Calculated properties

At the r²SCAN level, Na3Cr3Ti2O10 (space group Cm) shows a bulk modulus of 95 GPa.

According to r²SCAN, Mo3Hg (space group Pm-3n) has a calculated band gap of 0.00 eV.

According to r²SCAN+U, KNd2NiO5 (space group P21/c) has a formation energy of -2.61 eV per atom.

At the r²SCAN+U level, NiMn2O4 (space group Cmc2_1) shows a volume of 9.6 Å³ per atom. When NiMn2O4 (Fd-3m) is measured, the volume is 10.77 Å³/atom (diffraction).

According to r²SCAN, CaIr2As2 (space group I4/mmm) has a net magnetic moment of 0.00 μB per atom.

At the r²SCAN level, Nb9B2C7 (space group Cmmm) shows a density of 7.65 g/cm³, an energy above competing phases of 15 meV/atom, a cohesive energy of 7.56 eV/atom and a states at Fermi level of 0.27 per eV per atom.

According to r²SCAN, CrOs (space group Pm-3m) has a largest atomic moment of 2.28 μB, a magnetisation of 0.88 T, a size of the spin polarisation at Fermi level of 91 % and a lead of parallel spins over the best other order of 43 meV per magnetic atom.

According to GGA-PBE, La2MnCo6 (space group I41/amd) has a net magnetic moment of 1.19 μB per atom.

At the r²SCAN level, SrNiGe2As (space group I4mm) shows a density of 6.34 g/cm³, an energy above competing phases of 103 meV/atom, a cohesive energy of 3.95 eV/atom and a states at Fermi level of 0.17 per eV per atom.

At the PBEsol+U+V (U and V by linear response) level, BaCoIO6 (space group P312) (element: Co) shows a largest moment of an atom by PBEsol+U+V of 0.00 μB.

At the r²SCAN+rVV10 level, KCuBr2Cl (space group I4/mcm) shows a density of 3.93 g/cm³, a cohesive energy of 3.02 eV/atom and a states at Fermi level of 0.18 per eV per atom.

At the r²SCAN+rVV10 level, KZn4P3 (space group P4/mmm) shows a formation energy of -0.39 eV per atom.

At the DD-r²SCANH with spin-orbit coupling level, KLaO2 (space group R-3m) shows an excess of the least direct gap over the band gap by DD-r2SCANH of 0.00 eV.

At the r²SCAN+U level, Ca2MnGaO5 (space group Ima2) shows a largest atomic moment of 3.38 μB, a magnetisation of 0.42 T, a size of the spin polarisation at Fermi level of 100 % and a lead of parallel spins over the best other order of 12 meV per magnetic atom.

According to r²SCAN+rVV10, RbTlSe (space group Pnma) has a bulk modulus of 17 GPa.

At the GGA-PBE level, Np2Rh2Sn (space group P4/mbm) shows a net magnetic moment of 0.00 μB per atom.

According to GGA-PBE, EuNi12B6 (space group R-3m) has a net magnetic moment of 0.00 μB per atom.

According to the filling of voids (a learned potential's choice of filling), Ni4ZnIn (space group Amm2) (element: H) has a H atoms taken up per formula unit of 1.

At the r²SCAN level, CsReF6 (space group P-1) shows a density of 5.02 g/cm³, an energy above competing phases of -59 meV/atom and a cohesive energy of 4.35 eV/atom.

According to r²SCAN, NaAu (space group Fd-3m) has a formation energy of -0.31 eV per atom.

According to r²SCAN, Mn5NiRhPd (space group P4/mmm) has a net magnetic moment of 1.70 μB per atom.

At the r²SCAN level, UW4C4 (space group I4/m) shows a largest atomic moment of 1.41 μB, a magnetisation of 0.17 T, a size of the spin polarisation at Fermi level of 7 % and a lead of parallel spins over the best other order of 4 meV per magnetic atom.

At the PBEsol+DMFT at 600 K level, K2CoFeO4 (space group I-4) (double counting: following, kelvin: 600) shows a magnetic ions' share of the states at the poorer edge of that gap of 49 %.

According to HSE, CuScSe2 (space group P3m1) has a calculated band gap of 1.54 eV.

At the HSE level, Rb2HgTe2 (space group Ibam) shows a calculated band gap of 2.07 eV.

At the r²SCAN0 level, ordered Na0.25Li0.75Cl (space group Pm-3m) shows a net magnetic moment of 0.00 μB per atom.

According to G0W0 with the Bethe-Salpeter equation (from r²SCAN), NaSH (space group R3m) has a calculated optical gap by G0W0 and the Bethe-Salpeter equation of 5.24 eV, an energy of the lowest direct exciton by G0W0 and the Bethe-Salpeter equation of 5.24 eV and a calculated binding energy of the exciton that the optical gap counts of 0.56 eV.

According to r²SCAN, Sc4B3C4 (space group Cmmm) has a formation energy of -0.68 eV per atom.

At the r²SCAN+rVV10 level, SrCrF4 (space group I4/mcm) shows a bulk modulus of 76 GPa.

According to HSE, Rb2NiPdF6 (space group P4/mmm) has a net magnetic moment of 0.00 μB per atom.

According to r²SCAN, MgAgAu (space group P-3m1) has a bulk modulus of 91 GPa.

At the r²SCAN+U level, K3Cu3Mn2O10 (space group Cm) shows a formation energy of -1.45 eV per atom.